Computed values

At the RPBE level, FeNiPt<sub>2</sub> (P4/mmm) shows a density of states within about 0.2 eV of the Fermi energy of 1.119 states/eV per atom, a Fermi-surface average of v<sub>F</sub> of 3.346 10⁵ m/s, a spin polarization near the Fermi level of -58.44 % and a highest spin moment of any atom of 3.068 μ_B.

According to r2SCAN, TaW2Mo2 (C2/m) (+1.6% biaxial strain in the (001) plane) has a density of states within about 0.2 eV of the Fermi energy of 0.412 states/eV per atom, an energy relative to the unstrained structure of 10.48 meV per atom and an average of the two in-plane principal stresses (tension taken as positive) of 6.621 GPa.

According to PBE, CoTa<sub>2</sub> (Fm-3m) has a theoretical E<sub>g</sub> of 0.0 eV. Measurements on CoTa2 (C16, I4/mcm) find a band gap of 0 eV (a metal, no gap).

According to PBEsol, a sheet of GaS (+0.8% uniaxial strain along a shortest lattice vector) has an ionization energy of 6.2 eV.

According to MACE-MPA-0+D3(BJ) (machine-learned potential), ordered W<sub>0.5</sub>Mo<sub>0.5</sub>Se<sub>3</sub> (Pmma) (at 1 GPa) has a V/N of 32 Å³ per atom.

According to RPBE+D3, Al<sub>2</sub>As<sub>2</sub>InP (Imm2) has a theoretical smallest direct gap of 1.420 eV.

According to PET-OMat-S (machine-learned potential), AgCl (Pm-3m) has a formation energy per atom of -0.4 eV/atom. Experiment gives AgCl (cerargyrite, Fm-3m) a formation enthalpy of -127.07 kJ/mol (298 K).

At the PBEsol level, Heusler MnRu<sub>2</sub>Si (Fm-3m) (-1.5% biaxial strain in the (001) plane) shows a theoretical E<sub>g</sub> of 0.0 eV.

At the r2SCAN level, InNbO<sub>4</sub> (P-4m2) (at 6 GPa) (remark: doubtful) shows an effective mass of electrons of 0.73 m0.

At the PBE level, La2PtAlSn2 (Imm2) (+2.4% biaxial strain in the (001) plane) shows an a-axis length of 4.553 Å, a unit-cell edge length b of 4.554 Å, a unit cell dimension c of 16.04 Å, a density ρ of 7.364 g/cm³, an average nearest-neighbor distance ⟨d<sub>NN</sub>⟩ of 2.904 Å and a minimum first-shell distance around Sn of 2.626 Å.

According to PBE+D3(BJ), Mo<sub>2</sub>S<sub>8</sub>VW (P3m1) has a density of states within about 0.4 eV of the Fermi energy of 0.160 states/eV per atom, a spin polarization near the Fermi level of -20.79 % and a highest spin moment of any atom of 0.698 μ_B.

At the PBE level, FeMnNiPt (Pmmm) shows a density of states within about 0.4 eV of the Fermi energy of 0.874 states/eV per atom and a highest spin moment of any atom of 3.112 μ_B.

According to PBE, ordered Al<sub>0.75</sub>Ga<sub>1.25</sub>O<sub>3</sub> (P1) has a density ρ of 5.533 g/cm³, an average nearest-neighbor distance ⟨d<sub>NN</sub>⟩ of 1.923 Å, an a-axis length of 4.984 Å, a unit-cell edge length b of 5.105 Å, a unit cell dimension c of 7.331 Å and a mean first-shell distance at the Ga site of 2.061 Å.

According to PBE, CSSc<sub>2</sub> (P3m1) (-1.5% biaxial strain in the (0001) plane) has a V/N of 20 Å³ per atom.

At the PBE+D3(BJ) level, Mo<sub>2</sub>S<sub>3</sub>Se<sub>5</sub>W<sub>2</sub> (P3m1) (+0.75% biaxial strain in the (0001) plane) shows a directional harmonic mean hole mass ⟨1/m<sub>h</sub>*⟩⁻¹ of 0.962 m0, an energy relative to the unstrained structure of 1.538 meV per atom and an average of the two in-plane principal stresses (tension taken as positive) of 1.877 GPa.

According to PBE+D3(BJ), WSTe (R3m) (remark: without LO-TO splitting) has a maximum zone-center phonon frequency (no LO-TO splitting) of 393 cm⁻¹.

According to PBEsol, SiTi (Cmmm) (+1.12% shear strain between [010] and [001]) has a density of states within about 0.2 eV of the Fermi energy of 0.562 states/eV per atom, a Fermi-surface average of v<sub>F</sub> of 4.433 10⁵ m/s, an energy relative to the unstrained structure of 0.005 meV per atom and a shearing stress of 0.068 GPa.

At the PBE level, Ba<sub>3</sub>O<sub>9</sub>TiZr<sub>2</sub> (P-3m1) shows a formation energy per atom of -3.3 eV/atom.

At the LDA level, CuO<sub>4</sub>Zn<sub>3</sub> (C2/m) shows a density ρ of 7.128 g/cm³, an average nearest-neighbor distance ⟨d<sub>NN</sub>⟩ of 2.010 Å, an a-axis length of 9.851 Å, a unit-cell edge length b of 2.895 Å, a unit cell dimension c of 5.313 Å and a conventional unit cell angle β of 95.51 deg.

According to HSE06@PBE, MoS<sub>2</sub>Se<sub>2</sub>W (Pm) (-3% biaxial strain in the (001) plane) has a theoretical E<sub>g</sub> of 1.3 eV. In the lab, MoS2Se2W (alloy, P63/mmc) shows an optical gap of 1.74 eV (nanostructure, UV-Vis absorbance).

According to PBEsol, ordered AlAs<sub>0.5</sub>Sb<sub>0.5</sub> (C222) (-4.5% uniaxial strain along [100], other dimensions held) has an energy relative to the unstrained structure of 15.59 meV per atom and a uniaxial normal stress (compression negative) of -4.282 GPa.

At the PBEsol level, Pt2CuAl5 (Pm) (on the lattice of Ni2CuAl5) shows a density of states within about 0.2 eV of the Fermi energy of 0.287 states/eV per atom.

At the MACE-MPA-0+D3(BJ) (machine-learned potential) level, ordered Ge<sub>0.5</sub>Si<sub>0.5</sub>S<sub>2</sub> (I-4) (+1.2% uniaxial strain along [110]) shows an energy relative to the unstrained structure of 0.310 meV per atom and a uniaxial normal stress (compression negative) of 0.359 GPa.

According to MEAM (force field), rock-salt AlN (-3% biaxial strain in the (001) plane) has an energy relative to the unstrained structure of 29.31 meV per atom and an average of the two in-plane principal stresses (tension taken as positive) of -19.74 GPa.

At the PBE level, ordered In<sub>0.5</sub>Ga<sub>0.5</sub>P (Cm) (-0.75% uniaxial strain along [100]) shows a theoretical smallest direct gap of 0.771 eV. Experiment gives unstrained In0.5Ga0.5P (alloy, F-43m) a band gap of 1.9 eV (298 K, direct, random alloy (disordered Ga/In)).

At the HSE06 level, Cu<sub>3</sub>KO<sub>2</sub> (R-3m) shows a theoretical smallest direct gap of 3.042 eV.

At the PBE+D3(BJ) level, Bi<sub>2</sub>O<sub>2</sub>Te (R-3m) shows a formation energy per atom of -0.7 eV/atom.

At the r2SCAN level, cubic GeO<sub>3</sub>Ti shows a Hill shear modulus of 91.43 GPa, an isotropic Young's modulus in the Voigt–Reuss–Hill (VRH) scheme of 237.8 GPa, a C11 of 340.5 GPa, a C12 of 127.4 GPa and a C44 of 82.53 GPa.

At the PET-OMat-S+D3(BJ) (machine-learned potential) level, AlInO<sub>3</sub> (P6<sub>3</sub>/mmc) (at 3 GPa) shows a V/N of 11 Å³ per atom.

At the HSE06@PBE level, Hf2SSe3 (P3m1) shows a theoretical E<sub>g</sub> of 1.0 eV. Measurements on Hf2SSe3 (alloy, P-3m1) find a band gap of 1.35 eV (300 K, optical absorption edge).

According to PBEsol, Al<sub>2</sub>NP (P3m1) (remark: without LO-TO splitting) has a maximum zone-center phonon frequency (no LO-TO splitting) of 646 cm⁻¹.

At the HSE06@PBE level, ordered GaSe<sub>0.625</sub>S<sub>0.375</sub> (P3m1) (-4.5% biaxial strain in the (0001) plane, other dimensions held) shows a theoretical smallest direct gap of 2.692 eV.